Computed values

| formula | space group | system | observed | functional | remark | result |
|---|---|---|---|---|---|---|
| SrZrTeO6 | P312, trigonal | - | - | DFT (PBEsol) | - | lowest optical phonon at the zone centre (negative if imaginary) 85.22 cm⁻¹ |
| CuAgGeS3 | Cm, monoclinic | (001) in-plane biaxial strain of -0.75% | - | DFT (PBEsol) | - | lattice constant a 12.49 Å; lattice constant b 3.759 Å; lattice constant c 5.539 Å; density 4.816 g/cm³; mean distance to the nearest neighbour 2.265 Å; shortest distance from Ag to its first shell of neighbours 2.479 Å |
| TaRhAu | I4mm | -3.6% biaxial strain in the (001) plane | - | DFT (PBEsol) | - | density of states within about 0.2 eV of the Fermi level 0.664 states/eV per atom; mean Fermi velocity 3.576 10⁵ m/s; energy relative to the unstrained cell 51.54 meV/atom; mean in-plane stress, positive in tension -13.80 GPa |
| AgMnS2 | P6_3/mmc, hexagonal | with the lattice vectors of AgNiS2 | - | PBEsol+SOC | - | largest spin moment on one atom 2.009 μB; largest orbital moment on one atom, in size 0.009 μB |
| LiLuNiSi | F-43m, cubic | - | - | DFT-LDA | - | hole mass (harmonic mean over directions) 0.357 m_e |
| PtBr3 | P321 | - | PtBr3 (R-3): volume = 27.06 Å³/atom (diffraction) | DFT-LDA | - | volume 23.3 Å³ per atom |
| Ba2CoZnO2S2 | P3m1, trigonal | (0001) biaxial strain, ε_∥ = +3.6%, ε_⊥ = 0 | - | DFT (PBEsol) | doubtful | electron effective mass 5.95 electron masses |
| GeBi2Se2Te2 | R-3m, rhombohedral | - | - | r2SCAN meta-GGA | - | volume 28.7 Å³ per atom |
| NbIrCo | P6_3/mmc, hexagonal | - | - | HSE06 hybrid DFT | - | volume 13.6 Å³ per atom |
| ZrVSi2O7 | C2 | spins ferromagnetic | - | mBEEF | - | electron effective mass 2.44 electron masses |
| IrCo12Ga3 | P4/mmm, tetragonal | - | - | DFT (PBEsol) | - | density of states within about 0.4 eV of the Fermi level 1.547 states/eV per atom; spin polarisation near the Fermi level -43.05 %; largest spin moment on one atom 1.306 μB |
| TiSHCl | R3m | - | - | HSE06+BSE | - | binding energy of the lowest direct exciton 0.356 eV; energy of the lowest bright exciton 1.958 eV; onset of strong absorption (10 per μm) 1.855 eV |
| TiCo5Al4 | P4/mmm, tetragonal | +2% uniaxial strain parallel to [110] | - | DFT (PBEsol) | - | volume 11.8 Å³ per atom |
| ordered Hf0.25Ti0.75O2 | Cm, monoclinic | (001) in-plane biaxial strain of +1% | - | PET-OMat-S (machine-learned potential) | - | volume 12.5 Å³ per atom |
| HfSn4Se10 | P-3m1, trigonal | - | - | EV93 | - | electron effective mass 0.51 electron masses |
| MnAu | Pm-3m, cubic | - | MnAu (phase not stated): band gap = 0 eV (metallic, no gap) | HSE06 hybrid DFT | - | calculated band gap 0.00 eV |